DFT results

Crystal; Symmetry; Method; Remark; Result; expt.
EuF2; Fm-3m; PBE+D3; the same as without the splitting, since it is a metal in PBE+D3; top Γ-point phonon frequency ν_max with the long-range dipole-dipole (LO-TO) correction 276 cm^-1; zone-centre LO phonon 347 cm⁻¹ (fluorite, 298 K)
L12 Fe3Pt; -; B3LYP; -; "local spin moment on Fe 3.25 μB; local spin moment on Pt 0.29 μB"; ordered moment 2.7 μB (for Fe), ordered moment 0.5 μB (Cu3Au type, for Pt, 4.2 K, atomically ordered)
Be4Si2O7(OH)2; Cmc2_1; r²SCAN+D4; -; "c33 243 GPa; c44 98.0 GPa; c66 65.4 GPa"; -
PbSiO3; P2/c; r²SCAN; -; cohesive energy 5.57 eV atom⁻¹; -
cubic perovskite KCoF3; -; DFT-LDA; -; "isotropic shear modulus 40.0 GPa; isotropic Young's modulus 106 GPa; polycrystalline Poisson's ratio ν 0.325; c11 178 GPa; c12 62.6 GPa; c13 62.6 GPa"; shear modulus 36.92 GPa (perovskite, 298 K, Hill average of measured single-crystal constants, ultrasonic pulse), Poisson's ratio 0.294 (cubic perovskite, 298 K, Hill average of measured single-crystal elastic constants, ultrasonic pulse)
MoPt2-type VPt2; -; GGA-PBE; -; "lattice parameter along the a axis 2.742 Å; b-axis length 3.822 Å; lattice parameter c 8.419 Å"; a = 2.724 Å (X-ray powder diffraction, on the paper's own axes)
BaAg2SnS4; I222; r²SCAN+rVV10; -; formation energy per atom -0.93 eV atom⁻¹; -
SnP2S6; R3; r²SCAN+rVV10, corrected for spin-orbit coupling; -; theoretical band gap 1.56 eV; band gap 2.3 eV (layered rhombohedral R3, single crystal, UV-Vis-NIR transmission)
Heusler Ni2NbGa; -; r²SCANh; -; lattice parameter along the a axis 5.918 Å; a = 5.958 Å (Cu2MnAl type)
sperrylite (PtAs2); -; LAK; -; V/N 18.8 Å³/atom; volume 17.70 Å³/atom (diffraction)
K2AgIn3Se6; C2/c; r²SCAN+D4; -; "lattice parameter along the a axis 11.714 Å; b-axis length 11.704 Å; lattice parameter c 21.333 Å; lattice parameter β 98.13 °"; -
ErPO4; I41/amd; r²SCAN+rVV10; -; V/N 11.5 Å³/atom; volume 11.73 Å³/atom (diffraction)